First-principles data

rev-vdW-DF2 run on C28H14Cl2N4 (P-1, No. 2) finished: volume = 10.8 A^3/atom [observed: volume = 11.19 Å³/atom (274 K, diffraction)]
vdW-DF3-opt1 run on MgHg3S3Te (P3m1, No. 156) finished: computed energy gap = 0.00 eV
hybrid DFT (HSE06) run on PbSnTe2 (Pmm2, No. 25) finished: volume = 33.5 A^3/atom
HSE06+D3(BJ) run on HfMoPtS6 (P3m1, No. 156) finished: DOS near EF (about ±0.2 eV) = 0.095 states/eV per atom
DFT (PBEsol) run on thortveitite-type indium pyrosilicate, +1.6% uniaxial deformation along [001] finished: volume = 12.1 A^3/atom [observed: unstrained In2Si2O7 (C2/m): volume = 11.89 Å³/atom (300 K, diffraction)]
hybrid DFT (HSE06) run on LaRhP (I41md, No. 109) finished: computed energy gap = 0.00 eV [observed: band gap = 0 eV (a metal, no gap)]
hybrid DFT (HSE06) run on ZnCu2Ag (P4/mmm) finished: minimum optical phonon frequency ω_min at the Γ point (imaginary modes negative) = 113.4 1/cm
PET-OMat-S (machine-learned potential) run on BiV2F9 (P321, No. 150) (remark: doubtful: it relaxed to a cell whose proportions differ from the given one's by over 8%) finished: minimum optical phonon frequency ω_min at the Γ point (imaginary modes negative) = 56.05 1/cm
SevenNet-0 (machine-learned potential) run on Lu4CSe3 (Cmmm) (remark: without LO-TO splitting) finished: top zone-centre optical mode = 448 1/cm
DFT (PBEsol) run on BaSrCa4P2Bi2 (I4mm) finished: volume = 35.5 A^3/atom
PBEsol+D3(BJ) run on CH3Cl3Sn (Pnma, No. 62) finished: computed direct band gap = 3.742 eV
MACE-MPA-0+D3(BJ) (machine-learned potential) run on ZnInPSe (R3m) finished: volume = 24.3 A^3/atom
PBEsol+U run on CdH12TeO9 (R3), at 3 GPa (remark: doubtful) finished: hole eff. mass (directional harmonic avg.) = 3.901 m₀
DFT (PBEsol) run on LiAgBa2Te2F2 (P-4m2, No. 115) finished: elastic stiffness constant C13 = 35.33 GPa, elastic stiffness constant C33 = 49.02 GPa, elastic stiffness constant C44 = 29.27 GPa, ν_VRH = 0.284, speed of sound (longitudinal, polycrystalline) = 3.544 km s⁻¹, transverse elastic wave velocity in the polycrystal = 1.948 km s⁻¹
DFT (r2SCAN) run on Ge6Si5C3 (Cm, No. 8), under 2 GPa finished: largest Si–ligand distance in the first coordination shell = 2.337 Å, ΔV/V0 = -1.708 %
DFT (PBEsol) run on CaPr2Sc2O7 (I4/mmm, No. 139) finished: mass density = 5.357 g/cc, ⟨dNN⟩ = 2.132 Å, a-axis length = 3.994 Å, unit-cell parameter c = 20.36 Å, ⟨dNN⟩ (Ca site, 12-fold coordination) = 2.936 Å
SevenNet-l3i5 (machine-learned potential) run on K4F3Br (Pmmm, No. 47) finished: minimum optical phonon frequency ω_min at the Γ point (imaginary modes negative) = -53.84 1/cm
DFT (r2SCAN) run on Bi2Ge3O9 (P63/m, No. 176), under biaxial strain of +0.5% in the (0001) plane finished: a-axis length = 7.029 Å, unit-cell parameter c = 9.876 Å, mass density = 6.130 g/cc, ⟨dNN⟩ = 1.802 Å, min. Ge–1NN distance = 1.738 Å, largest Ge–ligand distance in the first coordination shell = 1.781 Å [observed: unstrained Bi2Ge3O9 (P63/m): a = 7.006, c = 9.786 Å (diffraction)]
DFT (r2SCAN) run on Hf5VC6 (C2/m, No. 12) finished: volume = 11.9 A^3/atom
r²SCANh run on C18H10Cl2O2S2 (P-1, No. 2) finished: computed direct band gap = 1.973 eV [observed: optical gap = 2.08 eV (295 K, optical spectroscopy)]
optB88-vdW run on Ba2SrCaSe3S (C2/m), C2/m order with 50% unlike pairs (remark: doubtful: it includes the strain energy of another functional's geometry) finished: energy relative to the ordered Pm structure = 10.13 meV atom⁻¹
optB88-vdW run on Sc3In3SnSe8 (R-3m, No. 166) (remark: doubtful: it includes the strain energy of another functional's geometry) finished: ΔEf = -1.06 eV per atom
DFT (r2SCAN) run on Sr3MnBi2O9 (P-3m1, No. 164) finished: ΔEf = -2.10 eV per atom
DFT (PBEsol) run on strontium fluorotitanate (SrTiF6) (Fm-3m, No. 225) (remark: doubtful) finished: hole eff. mass (directional harmonic avg.) = 6.445 m₀